Computed values

CaSn(BO3)2 (R-3c); r2SCAN; E_form -2.62 eV/atom
InRh2Dy (Fm-3m); PBE; E_form -0.73 eV/atom
AsSI (C2/m); r²SCAN+rVV10; E_form -0.17 eV/atom
Rh2CdSe4 (Fd-3m); r²SCAN+rVV10; E_form -0.57 eV/atom
ZnIr3Ca3Ge4 (R3m), NM calculation; r2SCAN; E_form -0.63 eV/atom
ZnYCsTe3 (Cmcm); r²SCAN+rVV10; E_form -1.31 eV/atom
LaFrS2 (R3m); r²SCAN+rVV10; E_form -2.13 eV/atom
Ni4MnTh (Cccm); r2SCAN; E_form -0.36 eV/atom
Fe2Zn5CaLi2O10 (P1); r2SCAN; E_form -1.86 eV/atom
SrO (P63/mmc); r2SCAN; E_form -2.88 eV/atom; vs experimental value: SrO (Fm-3m): formation enthalpy -592 kJ/mol, or -3.068 eV/atom (298 K, Kubaschewski thermochemical tables)
MnSr2As2 (Ibam); r2SCAN; E_form -1.19 eV/atom
Fe2RbCsTe4 (Cm); r²SCAN+rVV10; E_form -0.64 eV/atom
MoNbLaKO6 (P63/mmc); r2SCAN; E_form -2.78 eV/atom
BeVTa (Imma); r2SCAN; E_form -0.07 eV/atom
Be2NaRb3F8 (P-3m1); r2SCAN; E_form -3.30 eV/atom
BiEuBa2O6 (Fm-3m); r²SCAN+rVV10; E_form -2.54 eV/atom
SnO (I41/a); PBE; E_form -1.25 eV/atom; vs experimental value: SnO (P4/nmm): formation enthalpy -285.8 kJ/mol (298 K)
Hg2PtSr5 (Fmmm); r2SCAN; E_form -0.56 eV/atom
PdBF5 (P-1); r2SCAN; E_form -2.33 eV/atom
VNaK3Br6 (R-3m); r²SCAN+U; E_form -1.71 eV/atom
In2BeAt4 (P21); r²SCAN+rVV10; E_form -0.37 eV/atom
InLaO3 (Cmcm); r2SCAN; E_form -2.73 eV/atom
PaRbS3 (I4/mcm); r2SCAN; E_form -1.82 eV/atom
BaRbI3 (Cmcm); r2SCAN; E_form -1.93 eV/atom
ScH6B (Pban); r²SCAN+rVV10; E_form -0.36 eV/atom
LuOCl (R-3m); r2SCAN; E_form -3.39 eV/atom; vs experimental value: formation enthalpy -981 kJ/mol (powder, 298 K, oxide melt drop solution calorimetry)
NbBa2TlO6 (Fm-3m); HSE06; E_form -2.40 eV/atom
BiAlO3 (Cm); r²SCAN+rVV10; E_form -2.34 eV/atom
Na2CuTaSe4 (P-42m); HSE06; E_form -0.96 eV/atom
MoMn2O6 (P42/mnm); r²SCAN+U; E_form -1.95 eV/atom
PaNTe (P4/nmm); PBE; E_form -1.55 eV/atom
MnCuKS3 (Cmcm); PBE; E_form -0.65 eV/atom